Simulation summary

In experiments on ZrC (Fm-3m), the bulk modulus is 206 GPa (298 K).
Q: What does DFT (PBEsol) give for rock-salt zirconium carbide?
A: The incompressibility is 237 GPa.

In the lab, ZrB2 (P6/mmm) shows a bulk modulus of 215 GPa (AlB2 type).
Task: estimate the r2SCAN meta-GGA result for AlB2-type zirconium diboride (space group No. 191).
Answer: incompressibility 243 GPa

Q: What does MACE-MPA-0 (machine-learned potential) give for KBiSTe (space group No. 11)?
A: The incompressibility is 26 GPa.

Task: estimate the PET-OMat-S (machine-learned potential) result for HfNiCuAl (space group No. 164).
Answer: incompressibility 139 GPa

Q: What does EAM (force field) give for Co<sub>3</sub>Ni (space group No. 12)?
A: The incompressibility is 177 GPa.

Q: What does HSE06 hybrid DFT give for CdTiAl<sub>2</sub> (space group No. 123)?
A: The incompressibility is 105 GPa.

Q: What does PET-OMat-S (machine-learned potential) give for Sc<sub>2</sub>AsBi (space group No. 166)?
A: The incompressibility is 69 GPa.

Q: What does MACE-MPA-0 (machine-learned potential) give for TiNbC (space group No. 164) ((2,2) superlattice)?
A: The incompressibility is 169 GPa.

Task: estimate the MACE-MPA-0 (machine-learned potential) result for In2AsP (space group P4/nmm) (2 + 2 superlattice).
Answer: incompressibility 71 GPa

Task: estimate the SevenNet-l3i5 (machine-learned potential) result for HfFe<sub>4</sub>Zn (space group No. 216).
Answer: incompressibility 168 GPa

Measurements on CdSe (wurtzite, P63mc) find a bulk modulus of 53 GPa.
Q: What does DFT-LDA give for zinc-blende cadmium selenide?
A: The incompressibility is 59 GPa.

Q: What does HSE06 hybrid DFT give for dizirconium silicide (space group No. 129)?
A: The incompressibility is 125 GPa.